First-principles data

Calculations on trigonal Se (space group #152) (under biaxial strain of -3% in the (101̄0) plane, other dimensions fixed) with r2SCAN+D3(BJ) (remark: doubtful: two programs disagree under rev-vdW-DF2) yield a calculated bandgap energy of 1.04 eV. Experiment gives unstrained Se (P3121) a band gap of 1.79 eV.
With HISS, we obtain for Ca3NbSn2O9 (space group P-3m1) (remark: doubtful: a missing or small moment may come from starting with too little spin, or none) a calculated bandgap energy of 0.00 eV.
With TASK, we obtain for YTlSe₂ (space group #194) (under biaxial strain of +2% in the (0001) plane, other dimensions fixed) a calculated bandgap energy of 2.52 eV.
With GLLB-SC, we obtain for Kr (space group #223) (at a pressure of 3 GPa) a calculated bandgap energy of 11.37 eV. Experiment gives Kr (Fm-3m) at ambient pressure an optical gap of 10.17 eV (n=1 exciton in vacuum-ultraviolet absorption).